First-principles data

Calculations on CsCl-type AuMg (-0.8% uniaxial strain along [001]) with DFT-PBEsol yield a resistivity ρ at 300 K of 5.7 μΩ·cm.
With DFT-PBEsol, we obtain for NiZr2 (space group I4/mcm, #140) a resistivity ρ at 300 K of 65.8 μΩ·cm.
Calculations on CsCl-type OsTi (on the lattice of TiMo) with DFT (r2SCAN) yield a resistivity ρ at 300 K of 5.9 μΩ·cm.
With DFT (r2SCAN), we obtain for fluorite-type LuH2 (space group Fm-3m) a resistivity ρ at 300 K of 14.0 μΩ·cm. As measured, it has a resistivity of 9.3 μΩ cm (cubic fluorite, 295 K, four-probe resistivity).
Calculations on D022 titanium trialuminide with DFT (r2SCAN) yield a resistivity ρ at 300 K of 9.5 μΩ·cm. As measured, TiAl3 (I4/mmm) has a resistivity of 20 μΩ cm (film, approximate value).
With DFT-PBEsol, we obtain for MoTaW (space group I4mm, #107) a resistivity ρ at 300 K of 3.6 μΩ·cm.
With DFT-PBEsol, we obtain for Au2Zr (space group I4/mmm, #139) a resistivity ρ at 300 K of 58.1 μΩ·cm.
Calculations on 3R-calcium disilicide with DFT-PBEsol yield a resistivity ρ at 300 K of 34.9 μΩ·cm. In the lab, it shows a resistivity of 33.2 μΩ cm (3-layer polytype, polycrystal, 273 K).